First-principles data

According to HSE06 hybrid DFT, Zn2WO4(SeO3) (space group P2_1) (temperature: 300) has a BTE-predicted c-direction phonon thermal conductivity κ_ph at room temperature in HSE06 of 0.88 W/(m K). According to HSE06 hybrid DFT, Li5Cu(PO4)2 (space group Pm) (temperature: 300) has a BTE-predicted c-direction phonon thermal conductivity κ_ph at room temperature in HSE06 of 3.28 W/(m K). At the HSE06 hybrid DFT level, Zn3In2Te6 (space group Cm) (temperature: 300) shows a BTE-predicted c-direction phonon thermal conductivity κ_ph at room temperature in HSE06 of 3.64 W/(m K). According to HSE06 hybrid DFT, Cd3Te2S (space group Cmc2_1) (temperature: 300) has a BTE-predicted c-direction phonon thermal conductivity κ_ph at room temperature in HSE06 of 4.68 W/(m K). At the HSE06 hybrid DFT level, MgTeO4 (space group Pbcn) (temperature: 300) shows a BTE-predicted c-direction phonon thermal conductivity κ_ph at room temperature in HSE06 of 9.09 W/(m K). At the HSE06 hybrid DFT level, CdAs2 (space group I4_122) (temperature: 300) shows a BTE-predicted c-direction phonon thermal conductivity κ_ph at room temperature in HSE06 of 4.96 W/(m K). According to HSE06 hybrid DFT, Mg2HgZnS4 (space group I-42m) (temperature: 300) has a BTE-predicted c-direction phonon thermal conductivity κ_ph at room temperature in HSE06 of 3.77 W/(m K). According to HSE06 hybrid DFT, MgZn4Te5 (space group I-4) (temperature: 300) has a BTE-predicted c-direction phonon thermal conductivity κ_ph at room temperature in HSE06 of 14.04 W/(m K). According to HSE06 hybrid DFT, AgIn5Te8 (space group P-42m) (temperature: 300) has a BTE-predicted c-direction phonon thermal conductivity κ_ph at room temperature in HSE06 of 1.28 W/(m K). Measurements on it find a thermal conductivity of 1.08 W/(m K) (polycrystal, 295 K, laser flash). According to HSE06 hybrid DFT, ScAlO3 perovskite (temperature: 300) has a BTE-predicted c-direction phonon thermal conductivity κ_ph at room temperature in HSE06 of 11.64 W/(m K).